Q: What does PET-MAD-S 1.6 (machine-learned potential) give for a neutral N vacancy in Nb$_{2}$CN (R-3m, rhombohedral) (28-site supercell, all Δμ = 0 relative to the elemental phases)?
A: The defect formation energy is 1.44 eV.

Task: estimate the DFT-LDA result for an In dopant on a Mo site in VMoS$_{2}$Te$_{2}$ (P-6m2, hexagonal) (1 in every 4 substituted).
Answer: density of states within about 0.4 eV of the Fermi level 0.652 states/eV per atom, spin polarisation near the Fermi level -6.83 %, net spin moment of the cell 3.081 μB and largest spin moment on one atom 0.845 μB

Q: What does PET-OMAD-S (machine-learned potential) give for ordered Cd$_{0.2}$Zn$_{0.8}$S$_{0.8}$Se$_{0.2}$ (R3m, rhombohedral)?
A: The energy of formation is -0.73 eV per atom.

Q: What does DFT-LDA give for a sheet of HfSSe (P3m1) (3 layers)?
A: The hole mass (harmonic mean over directions) is 0.192 m_e.

Q: What does GGA-PBE give for the (100) surface of HfO2 (P42/nmc) (7.1 Å film)?
A: The computed band gap is 3.75 eV.
Experimentally, bulk HfO2 (phase not stated) has a band gap of 5.68 eV.

Q: What does GGA-PBEsol give for RuIr (R-3m)?
A: The density of states within about 0.2 eV of the Fermi level is 0.924 states/eV per atom and the mean Fermi velocity is 6.831 10⁵ m/s.

Q: What does r²SCAN+rVV10 give for SnGeSeTe (Pmn21) (under -3% of biaxial strain in the (010) plane (on the ordered crystal's own axes))?
A: The computed gap between filled and empty levels is 0.129 eV.

Task: estimate the GGA-PBEsol result for a C dopant on a N site in wurtzite AlN (P6$_{3}$mc, hexagonal) (doped with 5.56% carbon and biaxially strained by -0.5% in the (0001) plane).
Answer: lattice constant a 3.098 Å, lattice constant c 5.038 Å, mean distance from the doped site to its 4 nearest neighbours 1.949 Å and change in volume per atom 0.791 %

Task: estimate the optB88-vdW result for the (110) surface of Pb2SSe (P4/mmm) (12.0 Å film).
Answer: computed band gap 0.97 eV
Experimentally, bulk PbS0.5Se0.5 (alloy, Fm-3m) has a band gap of 0.33 eV (300 K).

Q: What does HSE give for an ultrathin sheet of Cr$_{2}$SOBr$_{2}$ (remark: doubtful)?
A: The electron affinity is 4.75 eV.

Q: What does r²SCAN+D3(BJ) give for neutral Li at an interstitial site in Al$_{2}$GaPAs$_{2}$ (P3m1, trigonal) (24-atom supercell)?
A: The computed widest gap near the Fermi level is 1.579 eV and the computed gap between filled and empty levels is 0.000 eV.

Task: estimate the GGA-PBE result for the CsCl-type SiCo (1 1 0) surface (17.7-Å-thick slab).
Answer: work function 4.81 eV
In the lab, SiCo (P213) shows a work function of 4.87 eV (polycrystal).

Task: estimate the GGA-PBEsol result for a neutral Sn antisite on the Ni site in Sn$_{2}$NiPdZr$_{2}$ (R3m, rhombohedral) (24-atom supercell).
Answer: mean outward shift of the defect site's first shell of neighbours 0.206 Å and largest shift of a host atom 0.245 Å

Task: estimate the PBE+D3(BJ) result for ordered NbS$_{1.5}$Se$_{0.5}$ (P3m1, trigonal).
Answer: lattice constant a 3.328 Å and lattice constant c 11.68 Å

Task: estimate the PET-OMAD-S (machine-learned potential) result for GeScBiTe$_{4}$ (I-4m2, tetragonal) (remark: doubtful: the cell and its end members may not have kept one structure).
Answer: energy of mixing from GeSc2Te4 and GeBi2Te4 in the I-4m2 structure 29.16 meV/atom

Task: estimate the GGA-PBEsol result for a (0 1 0) slab of tsumgallite (HGaO$_{2}$) (6.0-Å-thick slab).
Answer: computed band gap 2.98 eV
Measurements on HGaO2 (Pnma) find a band gap of 4.9 eV (nanostructure, UV-vis absorption).

Task: estimate the PBE+D3(BJ) result for a sheet of WSSe (Cm) (2 layers) (remark: doubtful).
Answer: ionization potential 5.08 eV

Task: estimate the GGA-PBE result for Al$_{4}$BAs$_{4}$Sb (P1, triclinic).
Answer: computed gap between filled and empty levels 0.161 eV

Q: What does GGA-PBEsol give for a Pd dopant on an Au site in pyrite-type AuSb$_{2}$ (1 in every 8 substituted)?
A: The substitution energy is -0.85 eV.

Q: What does PBE+D3(BJ) give for an ultrathin sheet of WS$_{2}$ (P6$_{3}$/mmc, hexagonal) (layer count 3)?
A: The electron affinity is 4.01 eV.
As measured, WS2 (R3m) has an electron affinity of 3.62 eV (film, 1 layer, inverse photoemission with UPS).

Task: estimate the WC result for neutral H at an interstitial site in Al$_{6}$As$_{4}$SbP (C222, orthorhombic) (24-atom supercell).
Answer: computed widest gap near the Fermi level 1.296 eV and computed gap between filled and empty levels 0.000 eV

Q: What does GGA-PBE give for the Co$_{2}$Rh (0 1 0) surface (Immm, orthorhombic) (7.2-Å-thick slab)?
A: The net moment is 1.54 μB per atom.

Task: estimate the DFT-LDA result for ordered Ge$_{0.25}$Si$_{0.75}$O$_{2}$ (C2/m, monoclinic).
Answer: computed widest gap near the Fermi level 3.710 eV and computed gap between filled and empty levels 3.710 eV

Task: estimate the HSE06@PBE result for a N dopant on an O site (site 3 of 3) in β-Li$_{3}$AsO$_{4}$ (1 in every 16 substituted).
Answer: computed gap between filled and empty levels 2.590 eV, net spin moment of the cell 1 μB and largest spin moment on one atom 0.287 μB

Q: What does GGA-PBEsol give for a neutral Ti antisite on the Al site in AlIrRuTi (P4mm, tetragonal) (32-atom supercell) (remark: doubtful: the moment doesn't fit the electron count, so bands are partly filled on this k-mesh)?
A: The computed gap between filled and empty levels is 0.000 eV.

Task: estimate the GGA-PBE result for the Ti$_{2}$FeS$_{2}$Se$_{2}$ (0 0 1) surface (C2/m, monoclinic) (5.2-Å-thick slab) (remark: doubtful: it includes the strain energy of another functional's geometry).
Answer: surface energy 1.07 J/m²

Task: estimate the GGA-PBEsol result for CuAl$_{2}$ (Cmcm, orthorhombic).
Answer: lattice constant a 3.775 Å, lattice constant b 11.67 Å and lattice constant c 3.877 Å

Task: estimate the GGA-PBE result for a neutral C vacancy in HfC (I4/mmm, tetragonal) (32-atom supercell at -0.8% (001) epitaxial strain).
Answer: density of states within about 0.4 eV of the Fermi level 0.186 states/eV per atom

Q: What does DFT-LDA give for rock-salt HfN?
A: The volume is 11.1 Å³ per atom.
In experiments on it, the volume is 11.53 Å³/atom (diffraction).

Task: estimate the PET-OMAD-S (machine-learned potential) result for Se substituting for As in Ga3NPAs (P3m1) (1 in 4).
Answer: substitution energy -0.67 eV

Task: estimate the rSCAN result for the (010) surface of HfSiO4 (Cmmm) (13.1 Å film).
Answer: ionization potential 7.57 eV

Task: estimate the DFT-LDA result for a Nb dopant on a W site (site 1 of 2) in ordered W$_{0.5}$Mo$_{0.5}$S$_{1.5}$Se$_{0.5}$ (P3m1, trigonal) (dopant: Nb, 25%) (remark: doubtful).
Answer: net spin moment of the cell 0.000 μB and largest spin moment on one atom 0.000 μB